C15H15Hf (space group P63/m)
functional: r2SCAN+rVV10
opposite-spin valence band edge below the VBM: 0.92 eV
E_CBM(opposite spin) − E_CBM: 1.16 eV

SrCaCuGe2Si (space group Fmmm)
functional: DFT (r2SCAN)
volume per atom: 22.2 Å^3/atom

HfTi2Mo (space group Immm)
functional: DFT (r2SCAN)
E_f: -0.05 eV/atom

Ba7H12I2 (space group P-6)
functional: DFT (r2SCAN)
mean Bader basin volume V_Bader of Ba: 27.6 Å³
mean Bader basin volume V_Bader of H: 13.8 Å³
mean Bader basin volume V_Bader of I: 44.0 Å³

AgAlP2S6 (space group C2)
functional: r2SCAN+rVV10
shear modulus: 20.2 GPa
Young modulus: 51.0 GPa
Poisson ratio: 0.26
density ρ: 3.18 g cm⁻³
bulk modulus: 27.6 GPa
elastic anisotropy (universal index): 4.8

BaBi2Nb2O9 (space group I4/mmm)
functional: DFT (r2SCAN)
Bi quadrupolar coupling magnitude: 189 MHz
highest NQR transition frequency for Bi: 31.5 MHz
EFG Vzz (Nb): 1.24 ×10²¹ V/m²
electric field gradient asymmetry η at the niobium nucleus: 0.00
Nb quadrupolar coupling magnitude: 9.63 MHz
highest NQR transition frequency for Nb: 1.60 MHz

K2NaTlP2 (space group Ibam)
functional: hybrid DFT (HSE06)
calculated bandgap: 1.37 eV

Hf2ZrIrCu2Al3 (space group Amm2)
functional: DFT (r2SCAN)
perceptual lightness L*: 76
redness (a*): 1
b* coordinate in CIELAB colour space: 4
chroma (C*ab): 4

Bi17W3O34 (space group P1)
functional: r2SCAN+U
volume per atom: 16.2 Å^3/atom

Rb2Mg2InBr7 (space group I4/mmm)
functional: r2SCAN+rVV10
EFG Vzz (Rb): -1.14 ×10²¹ V/m²
electric field gradient asymmetry η at the rubidium nucleus: 0.00
Rb quadrupolar coupling magnitude: 3.67 MHz
highest NQR transition frequency for Rb: 1.83 MHz
EFG Vzz (Mg): -0.29 ×10²¹ V/m²
electric field gradient asymmetry η at the magnesium nucleus: 0.00

D1a WNi4
functional: DFT (r2SCAN)
C16: -42.9 GPa

Rb2Si4O9 (space group P63/m)
functional: hybrid DFT (HSE06)
calculated smallest direct band-gap energy Eg,dir: 7.03 eV
calculated band gap including spin-orbit coupling: 6.66 eV

FePS3 (space group C2/m)
functional: r2SCAN+rVV10
intralayer electron effective mass: 9.4 m_0
density of states effective mass for electrons: 19 m_0
effective density of states in the conduction band at 300 K: 2.1e+21 per cm³
energy of the next same-spin conduction band above the lowest conduction band: 0.13 eV
effective mass of holes: 6.8 m_0
effective hole mass in the layer plane: 4.7 m_0

V2O5 (space group Pnma)
functional: hybrid DFT (HSE06)
calculated smallest direct band-gap energy Eg,dir: 4.27 eV
calculated band gap including spin-orbit coupling: 4.06 eV
experiment: V2O5 (Pmmn): smallest direct gap = 2.3 eV (powder, diffuse reflectance), band gap = 2.4 eV

VCuZn3 (space group C2/m)
functional: DFT (r2SCAN)
max. atomic-sphere spin moment ms: 1.37 μB

Hf2CrPt9 (space group P4/mmm)
functional: DFT (r2SCAN)
Cr quadrupolar coupling magnitude: 8.16 MHz
highest NQR transition frequency for Cr: 4.08 MHz